Ni<sub>2</sub>Cu [P-3m1], +0.75% biaxial strain in the (0001) plane
functional: revTPSS
net moment: 0.32 μB/atom

Au<sub>2</sub>CuSn [P4/mmm]
functional: r²SCAN+rVV10
volume: 17.2 Å³/atom

Zr<sub>2</sub>N<sub>2</sub>O [I4/mmm], +1% biaxial strain in the (100) plane
functional: GW (G₀W₀@HSE06)
computed smallest direct gap: 3.345 eV

Ag<sub>2</sub>InF<sub>5</sub> [Cmcm], -0.5% biaxial strain in the (010) plane
functional: r2SCAN
longest distance from F to its first shell of neighbours: 2.410 Å

Ba<sub>4</sub>Co [Pm-3m]
functional: MACE-MPA-0 (machine-learned potential)
bulk modulus: 14 GPa

defect chalcopyrite manganese selenogallate, spins parallel
functional: PBEsol
volume: 24.1 Å³/atom
expt.: MnGa2Se4 (I-4): volume 24.76 Å³/atom (diffraction)

Pt5CuP [P4/mmm], -2.4% uniaxial strain along [100]
functional: LDA
density of states within about 0.2 eV of the Fermi level: 0.736 states/eV per atom
energy relative to the unstrained cell: 4.009 meV/atom
uniaxial stress, positive in tension: -3.610 GPa

Ti2PtPdGa2 [P-6m2]
functional: PBEsol+DMFT
largest lasting moment of a d shell in the paramagnet: 0.229 μB
largest instantaneous moment of a d shell: 1.620 μB
mass enhancement of the quasiparticles: 1.215

Y<sub>4</sub>Hf<sub>3</sub>Zr<sub>3</sub>O<sub>18</sub> [Cm]
functional: r²SCAN+rVV10
remark: doubtful: it includes the strain energy of another functional's geometry
energy of formation: -3.76 eV/atom

CrCoGe [P6<sub>3</sub>/mmc]
functional: r2SCAN
net moment: 1.12 μB/atom

MgYCu<sub>2</sub> [P6<sub>3</sub>/mmc], at 10 GPa
functional: MGGAC
density of states within about 0.2 eV of the Fermi level: 0.686 states/eV per atom

CaMg<sub>6</sub>Pr [P-6m2]
functional: HSE06
computed band gap: 0.00 eV